Calculated properties

Formula, Symmetry, Theory, Remark, Result, measured
AgInSn, P3m1, SevenNet-l3i5 (machine-learned potential), -, Hill-averaged shear modulus GH 5.57 GPa; VRH-averaged elastic modulus E 16.11 GPa; ν_VRH 0.446; polycrystalline P-wave velocity 2.721 km s⁻¹; transverse elastic wave velocity in the polycrystal 0.849 km s⁻¹; Debye characteristic temperature from elastic data 99.18 K, -
AlGa4InP6, "R3, no. 146", GFN1-xTB (tight binding), -, Hill-averaged shear modulus GH 36.44 GPa; VRH-averaged elastic modulus E 93.42 GPa; C11 124.3 GPa; C12 50.23 GPa; C13 36.70 GPa; C33 146.4 GPa, -
Y2O3, "P-4m2, no. 115", PET-OMat-S (machine-learned potential), -, Hill-averaged shear modulus GH 57.15 GPa; VRH-averaged elastic modulus E 146.0 GPa; C11 181.0 GPa; C12 99.60 GPa; C13 50.60 GPa; C33 219.1 GPa, "Y2O3 (Ia-3): shear modulus = 66.3 GPa (single crystal, 295 K, Brillouin spectroscopy), Young's modulus = 174 GPa (ceramic)"
wurtzite CdTe, -, GGA-PBEsol, -, Hill-averaged shear modulus GH 13.80 GPa; VRH-averaged elastic modulus E 37.32 GPa; C11 61.14 GPa; C12 35.10 GPa; C13 28.36 GPa, "CdTe (F-43m): shear modulus = 14.2 GPa, Young's modulus = 37.3 GPa"
ZnHgSe2, "P6_3mc, no. 186", PET-MAD-S 1.6 (machine-learned potential), -, Hill-averaged shear modulus GH 19.40 GPa; VRH-averaged elastic modulus E 51.77 GPa; C11 74.95 GPa; C12 39.69 GPa; C13 35.99 GPa; C33 98.03 GPa, -
ZnCdTe2, "P3m1, no. 156", GGA-PBEsol, -, Hill-averaged shear modulus GH 17.50 GPa; VRH-averaged elastic modulus E 46.42 GPa; C11 67.42 GPa; C12 33.88 GPa; C13 28.30 GPa, -
HgO, "R3m, no. 160", GGA-PBE, -, Hill-averaged shear modulus GH 5.16 GPa; VRH-averaged elastic modulus E 15.14 GPa; total energy per atom referenced to the zinc-blende (B3) structure 0.08 meV per atom; ν_VRH 0.469; polycrystalline P-wave velocity 3.014 km s⁻¹; transverse elastic wave velocity in the polycrystal 0.732 km s⁻¹, -
CdB4Ge, "Pmmm, no. 47", PET-MAD-S 1.6 (machine-learned potential), -, Hill-averaged shear modulus GH 45.51 GPa; VRH-averaged elastic modulus E 122.1 GPa; ν_VRH 0.342; polycrystalline P-wave velocity 5.699 km s⁻¹; transverse elastic wave velocity in the polycrystal 2.796 km s⁻¹; Debye characteristic temperature from elastic data 422.2 K, -
SnSi4Ge5, "Cm, no. 8", SevenNet-l3i5 (machine-learned potential), -, Hill-averaged shear modulus GH 32.75 GPa; VRH-averaged elastic modulus E 84.92 GPa; ν_VRH 0.297; Vickers hardness HV from an empirical formula 4.945 GPa; polycrystalline P-wave velocity 5.155 km s⁻¹; transverse elastic wave velocity in the polycrystal 2.772 km s⁻¹, -
SnZrSr2O6, "Amm2, no. 38", rigid-ion Morse (force field), doubtful, Hill-averaged shear modulus GH 97.39 GPa; VRH-averaged elastic modulus E 244.9 GPa; ν_VRH 0.257; polycrystalline P-wave velocity 7.216 km s⁻¹; transverse elastic wave velocity in the polycrystal 4.124 km s⁻¹; Debye characteristic temperature from elastic data 566.7 K, -
AlTaAs, "C2, no. 5", PET-OMat-S (machine-learned potential), -, Hill-averaged shear modulus GH 76.13 GPa; VRH-averaged elastic modulus E 192.8 GPa, -
AlInO3, "R3c, no. 161", MACE-MPA-0 (machine-learned potential), -, Hill-averaged shear modulus GH 91.26 GPa; VRH-averaged elastic modulus E 231.6 GPa; C11 344.3 GPa; C12 148.3 GPa; C13 84.71 GPa; C33 231.5 GPa, -